| formula | space group | system | theory | remark | result | experiment |
|---|---|---|---|---|---|---|
| Ra2YMoO6 | Fm-3m | +1.5% biaxial strain in the (001) plane, other dimensions held | PET-MAD-S 1.6 (machine-learned potential) | - | lowest Γ-point phonon frequency excluding acoustic modes (imaginary reported as negative) 91.66 cm-1 | - |
| In$_{4}$GaAl$_{3}$Sb$_{8}$ | I-4m2, no. 119 | - | PET-MAD-S 1.6+D3(BJ) (machine-learned potential) | without LO-TO splitting | maximum zone-center phonon frequency (no LO-TO splitting) 309 cm-1 | - |
| BiSbSeTe2 | P2/m | +1.5% uniaxial strain along [010], other dimensions held | PET-OMAD-S+D3(BJ) (machine-learned potential) | - | lowest Γ-point phonon frequency excluding acoustic modes (imaginary reported as negative) 46.24 cm-1 | - |
| Pt2Pd2Mg | Immm | - | DFT-r2SCAN | - | density 13.69 g/cm^3; mean NN distance 2.744 Å; lattice parameter a 2.798 Å; lattice constant b 3.926 Å; cell length c 13.85 Å; avg. NN distance at the Mg site (12 neighbors) 2.777 Å | - |
| BaLaAg$_{2}$Sb$_{2}$ | P-3m1, no. 164 | - | PET-MAD-S 1.6 (machine-learned potential) | - | Hill shear modulus 24.56 GPa; modulus of elasticity (Hill average) 62.90 GPa; C11 93.71 GPa; C12 36.45 GPa; C13 33.02 GPa; C33 54.70 GPa | - |
| stannite Cu$_{2}$CdSiTe$_{4}$ | I-42m, no. 121 | - | DFT-HSE06 | - | calculated VBM–CBM gap 1.32 eV | - |
| orthorhombic perovskite YInO$_{3}$ | - | - | DFT-r2SCAN | - | V/N 12.9 Å3/atom | YInO3 (P63cm): volume = 13.86 Å³/atom (diffraction) |
| CuNbO$_{3}$ | C2/m, no. 12 | (001) in-plane biaxial strain of +2% | DFT-HSE06 | - | calculated VBM–CBM gap 2.28 eV | unstrained CuNbO3 (C2/m): band gap = 2.0 eV |
| Ge4Si | I4/mmm | - | DFT-HSE06 | - | calculated VBM–CBM gap 0.00 eV | Ge0.8Si0.2 (diamond, random alloy, Fd-3m): band gap = 0.85 eV (300 K) |
| Ir2Rh2Cu | Cm | - | SOGGA | - | electronic DOS in a window of about ±0.4 eV centered on the Fermi energy 1.037 states/eV per atom | - |
| h-BN | - | pressurized to 4 GPa | rev-vdW-DF2 | - | V/N 8.2 Å3/atom | BN (P63/mmc) at ambient pressure: volume = 9.04 Å³/atom (diffraction) |
| Nb$_{5}$Cu | P4/mmm, no. 123 | - | DFT-r2SCAN | - | bulk resistivity at room temperature 27.8 uOhm cm | - |